DFT results

Q: What does LDA give for the (11-20) face of SnGeSiO6 (P312, #149) (9.6 Å thick layer)?
A: The electron affinity is 6.37 eV.

Task: estimate the MS1 result for the (101) surface of Rb2TeAt6 (I4/m) (13.5 Å film).
Answer: electron affinity 4.17 eV

Q: What does PBEsol+D3 give for the (010) face of SrLiAs (Pnma, #62) (11.2 Å thick layer)?
A: The electron affinity is 1.55 eV.

Q: What does r²SCAN give for the (001) face of TiO2 (Pnma, #62) (18.1 Å thick layer)?
A: The electron affinity is 3.85 eV.
Experiment gives TiO2 (rutile, P42/mnm) an electron affinity of 3.9 eV (approximate).

Q: What does r²SCAN give for a (100) film of KCuO2 (about 9 Å thick, with Rb for the outermost K)?
A: The electron affinity is 2.68 eV.

Task: estimate the rVV10 result for a nanosheet of In2Te3 (P1, #1) (2-layer) (remark: doubtful).
Answer: electron affinity 5.18 eV

Task: estimate the LDA result for the (110) face of ordered In0.5Ga0.5Sb (Pmn2_1, #31) (8.7 Å thick layer).
Answer: electron affinity 4.33 eV

Task: estimate the GGA-PBEsol result for the (001) face of PtCaH4 (Immm, #71) (10.2 Å thick layer).
Answer: electron affinity 4.61 eV

Q: What does HISS+SOC give for the (010) face of PdSr2O4 (Pbam, #55) (14.6 Å thick layer)?
A: The electron affinity is 2.43 eV.

Q: What does r²SCAN give for the (010) face of CdTe (Pnma, #62) (9.5 Å thick layer)?
A: The electron affinity is 3.55 eV.
As measured, CdTe (F-43m) has an electron affinity of 4.28 eV.

Q: What does r²SCAN give for the (11-20) face of ordered Mg0.4Cd0.6Se0.6Te0.4 (R3m, #160) (4.4 Å thick layer)?
A: The electron affinity is 3.33 eV.

Q: What does HSE give for a neutral missing S atom (next to 3 Zr) in a sheet of ordered Zr0.75Ti0.25S2 (36-atom supercell) (remark: doubtful)?
A: The electron affinity is 5.02 eV.

Q: What does HSE06+D3(BJ) give for a nanosheet of ordered W0.4Mo0.6S0.8Se1.2 (Cm, #8) (thickness 1 layer)?
A: The electron affinity is 3.84 eV.

Q: What does HISS give for the (100) face of EuHBr (P4/nmm, #129) (10.1 Å thick layer)?
A: The electron affinity is 1.40 eV.

Q: What does optB88-vdW give for a nanosheet of SnZrHfS6 (R3, #146) (2-layer)?
A: The electron affinity is 6.13 eV.

Task: estimate the BLYP result for the (100) face of ordered Hf0.5Ti0.5S2 (P2_1, #4) (11.6 Å thick layer).
Answer: electron affinity 4.99 eV